## CsAgAlF6 (C2)
SevenNet-l3i5 (machine-learned potential) results
remark: doubtful
V/N: 19.4 A^3/atom
observed: CsAgAlF6 (Pnma): volume 15.37 Å³/atom (diffraction)